Computed values

r2SCAN run on ordered GeAs0.5P0.5, atomically thin sheet finished: theoretical largest E_g near the Fermi energy = 1.810 eV, theoretical gap between the highest occupied and lowest unoccupied levels = 1.810 eV
PBEsol run on chalcopyrite ZnSiAs2 in I-42d, neutral As vacancy, 32-atom cell (remark: doubtful: the moment doesn't fit the electron count, so bands are partly filled on this k-mesh) finished: theoretical largest E_g near the Fermi energy = 0.320 eV, theoretical gap between the highest occupied and lowest unoccupied levels = 0.000 eV; vs observed: undoped ZnSiAs2 (I-42d): band gap = 1.7 eV
rSCAN run on InGaAlAs3 in P1 finished: theoretical largest E_g near the Fermi energy = 0.625 eV, theoretical gap between the highest occupied and lowest unoccupied levels = 0.625 eV
HSE06@PBE run on CsRbO2 in Imm2 finished: theoretical largest E_g near the Fermi energy = 3.422 eV, theoretical gap between the highest occupied and lowest unoccupied levels = 3.422 eV
PBEsol run on wurtzite gallium nitride in P6_3mc, C-on-N substitution, 1 out of 18 finished: theoretical largest E_g near the Fermi energy = 1.609 eV, theoretical gap between the highest occupied and lowest unoccupied levels = 0.000 eV; vs observed: undoped GaN (hexagonal, P63mc): band gap = 3.44 eV (298 K)
HSE06@PBE run on In2Al2PAs3 in R3m, neutral O interstitial defect, supercell size: 32 atoms finished: theoretical largest E_g near the Fermi energy = 1.546 eV, theoretical gap between the highest occupied and lowest unoccupied levels = 1.546 eV
rVV10 run on Mo4SSe3Te4 in P3m1, As-on-Te substitution (site 4 of 4), 1 out of 12 (remark: doubtful) finished: theoretical largest E_g near the Fermi energy = 0.256 eV
r2SCAN run on ordered Ge0.1Si0.9 in R3m, Ga-on-Ge substitution, 1 out of 4 (remark: doubtful) finished: theoretical largest E_g near the Fermi energy = 0.390 eV
PBEsol run on molybdenum disulphide, neutral antisite Mo on the S sublattice in a sheet, supercell size: 36 atoms finished: theoretical largest E_g near the Fermi energy = 0.667 eV, theoretical gap between the highest occupied and lowest unoccupied levels = 0.244 eV
PBE0 run on Hf3SSe5 in P3m1 finished: theoretical largest E_g near the Fermi energy = 1.621 eV, theoretical gap between the highest occupied and lowest unoccupied levels = 1.621 eV
PBEsol run on InAlO3 in R3c, neutral H interstitial defect, supercell size: 40 atoms finished: theoretical largest E_g near the Fermi energy = 2.091 eV, theoretical gap between the highest occupied and lowest unoccupied levels = 0.000 eV
r2SCAN run on BST50 in R3m finished: theoretical largest E_g near the Fermi energy = 2.743 eV, theoretical gap between the highest occupied and lowest unoccupied levels = 2.743 eV; vs observed: Ba0.5Sr0.5TiO3 (alloy, Pm-3m): optical gap = 3.2 eV (film, spin-coated at 8000 rpm on Si(100), annealed 850 C, reflectance Tauc plot)
PBE0 run on ordered Mg0.75Zn0.25O in Pm-3m, neutral antisite Zn on the Mg sublattice, supercell size: 32 atoms finished: theoretical largest E_g near the Fermi energy = 4.794 eV, theoretical gap between the highest occupied and lowest unoccupied levels = 4.794 eV
r²SCANh run on ordered CdSe0.5Te0.5 in R3m, Sb-on-Se substitution, 1 out of 7 (remark: doubtful) finished: theoretical largest E_g near the Fermi energy = 0.552 eV, theoretical gap between the highest occupied and lowest unoccupied levels = 0.552 eV
mBJ run on ordered Si0.5Ge0.5 in P-6m2 finished: theoretical largest E_g near the Fermi energy = 0.769 eV, theoretical gap between the highest occupied and lowest unoccupied levels = 0.769 eV; vs observed: Si0.5Ge0.5 (alloy, amorphous): optical gap = 1.43 eV (film, hydrogenated a-Si,Ge:H, about 50 at.% Ge, magnetron sputtered, Tauc plot)
PBE run on ordered Ge0.0625Si0.9375 in Amm2 finished: theoretical largest E_g near the Fermi energy = 0.684 eV, theoretical gap between the highest occupied and lowest unoccupied levels = 0.684 eV
AM05 run on ordered MgS0.875Se0.125 in P3m1, neutral Mg vacancy (site 7 of 8), supercell size: 48 atoms finished: theoretical largest E_g near the Fermi energy = 2.838 eV, theoretical gap between the highest occupied and lowest unoccupied levels = 0.000 eV
PBE run on PbSb2O6-type CaSb2O6 in P-31m, N substituting for O, 4.17% N finished: theoretical largest E_g near the Fermi energy = 1.386 eV, theoretical gap between the highest occupied and lowest unoccupied levels = 1.386 eV; vs observed: undoped CaSb2O6 (layered structure, P-31m): band gap = 3.6 eV
HSE06@PBE run on Mg9Te8S in R3m, far pair finished: theoretical largest E_g near the Fermi energy = 3.119 eV, theoretical gap between the highest occupied and lowest unoccupied levels = 3.119 eV
PBE run on ordered Ga0.5Al0.5N in P3m1, O-on-N substitution (next to 1 Al and 3 Ga), 1 out of 16 finished: theoretical largest E_g near the Fermi energy = 2.333 eV, theoretical gap between the highest occupied and lowest unoccupied levels = 0.000 eV
PBEsol run on HfSiC2 in P6_3mc, neutral antisite Si on the C sublattice (next to 1 Hf and 3 Si), (0001) biaxial strain ε = +0.8% (indexed on the ordered crystal's axes), 32 atoms per cell finished: theoretical largest E_g near the Fermi energy = 0.614 eV, theoretical gap between the highest occupied and lowest unoccupied levels = 0.614 eV
HSE06@PBE run on Al4PAsSb2 in P1 finished: theoretical largest E_g near the Fermi energy = 1.077 eV, theoretical gap between the highest occupied and lowest unoccupied levels = 1.077 eV
PBEsol run on kieserite-type MgH2SeO5 in C2/c, In-on-Mg substitution, 1 out of 4 finished: theoretical largest E_g near the Fermi energy = 2.935 eV, theoretical gap between the highest occupied and lowest unoccupied levels = 0.000 eV
LAK run on In2AlGaO6 in R3 finished: theoretical largest E_g near the Fermi energy = 2.763 eV, theoretical gap between the highest occupied and lowest unoccupied levels = 2.763 eV